Simulation summary

Crystal & Space group & System & Method & Remark & Result & experiment \\
\hline
MoSSe & P3m1, #156 & neutral Se monovacancy (site 3 of 4), simulation box of 36 atoms & PBE+D3(BJ) & - & average outward displacement of the defect's nearest neighbors -0.029 Å; largest host-atom relaxation distance 0.035 Å & - \\
W2MoCrN4 & P-3m1 & Ni substituting for Cr, 1 in 4 & r²SCAN & - & DOS within ~0.4 eV of EF 0.353 states/eV per atom; DOS spin polarization near EF -18.42 %; net spin magnetisation per cell 9.387 Bohr magnetons & - \\
ordered InAl0.5Ga0.5S3 & R3, #146 & - & HSE03 & - & calculated largest energy gap near the Fermi level 1.792 eV; calculated gap between the highest occupied and lowest unoccupied levels 1.792 eV & - \\
CoCu & R-3m, #166 & - & GGA-PBE & - & cell parameter a 2.501 Å; unit-cell parameter c 12.73 Å; mass density 8.844 g/cm3; mean nearest-neighbour distance 2.501 Å; shortest interatomic distance 2.501 Å & - \\
Ga2AlSbAs2 & Imm2, #44 & (010)-oriented surface, 8.3-Å-thick slab & GGA-PBE & doubtful: it includes the strain energy of another functional's geometry & γ_surf 0.55 J m-2 & - \\
Sr2CuO4 & - & (001)-oriented slab, thickness t ≈ 12 Å (ordered-cell indices), Ba substitution at the outermost Sr sites & GGA-PBEsol & - & mean nearest-neighbour distance 2.105 Å; thickness between the outermost atoms 9.959 Å; nearest-neighbour separation between a substitutional atom and the host film 2.671 Å & - \\
AgAlTe2 & R-3m & neutral Te vacancy, 52-atom cell & r²SCAN & doubtful & DOS within ~0.4 eV of EF 0.163 states/eV per atom & - \\
tetragonal TlInSe2 & I4/mcm & (101) surface, 7.8 Å film & HSE06@PBE & - & electron affinity 3.41 eV & - \\
AgPd3Zn4 & R-3m, #166 & - & GGA-PBE & doubtful: it includes the strain energy of another functional's geometry & enthalpy of formation -0.31 eV per atom & - \\
wurtzite ZnS & P63mc & (10-10) surface, 10.0 Å film & GGA-PBE & - & γ_surf 0.38 J m-2 & - \\
cubic InAs & F-43m, #216 & - & optB88-vdW & doubtful & vL (polycrystal) 3.672 km/s; polycrystalline transverse sound velocity 1.805 km/s; θD from elastic constants 194.2 K & longitudinal speed of sound = 4.28 km/s, transverse speed of sound = 2.35 km/s, Debye temperature = 262 K \\
1T-HfS2 & - & free-standing 2D crystal, layer number N = 1 & r2SCAN+D3(BJ) & - & enthalpy of formation -1.82 eV per atom & - \\
CuPt-ordered In0.5Ga0.5P & R3m, #160 & - & GGA-PBEsol & - & cell parameter a 3.998 Å; unit-cell parameter c 19.68 Å; mass density 4.507 g/cm3; mean nearest-neighbour distance 2.402 Å; shortest interatomic distance 2.347 Å & - \\
Ni2InSb & Pmn21, #31 & (100)-oriented surface, 5.7-Å-thick slab & AM05 & - & calculated energy gap 0.00 eV & - \\
WMoO4 & P-6m2 & neutral Mo vacancy, 24-atom cell & GGA-PBEsol & doubtful & net spin magnetisation per cell 0.102 Bohr magnetons; maximum site-projected spin moment 0.025 Bohr magnetons & - \\
3R-MoS2 & R3m & sheet, 1 layer & LDA & - & VBM depth below vacuum 6.17 eV & MoS2 (2H monolayer, P63/mmc): ionisation energy = 6.02 eV (monolayer, UPS) \\
SiO2 & Pna21 & neutral O interstitial, 24-atom cell, O-rich & MACE-MPA-0+D3(BJ) (machine-learned potential) & - & formation energy E_f 1.73 eV & - \\
lonsdaleite Si & - & (11-20)-oriented surface, d_slab = 11.4 Å, hydrogen termination & LDA & - & VBM depth below vacuum 4.74 eV & - \\
Na3PS4 & - & (001) film, about 14 Å thick (on the ordered crystal's own axes), with Te for the outermost S & WC & - & electron affinity 3.99 eV & - \\
SnGeSi10 & P1 & - & PET-OMat-S (machine-learned potential) & - & cell volume per atom 21.7 A^3/atom & - \\
ZrPI & P3m1, #156 & - & PET-OMat-S+D3(BJ) (machine-learned potential) & - & lowest Γ-point phonon frequency excluding acoustic modes (imaginary reported as negative) 92.02 cm⁻¹ & - \\
alpha-NaAlO2 & R-3m & (11-20) surface, 4.3 Å film & r²SCAN & - & γ_surf 1.81 J m-2 & - \\
WMoN & P2/m, #10 & (110)-oriented surface, 7.4-Å-thick slab & r²SCAN & - & γ_surf 2.47 J m-2 & - \\
ordered KCl0.5Br0.5 & P4/mmm, #123 & (110)-oriented surface, 13.1-Å-thick slab & WC & - & calculated smallest valence-to-conduction band gap at the same k-point 4.601 eV & - \\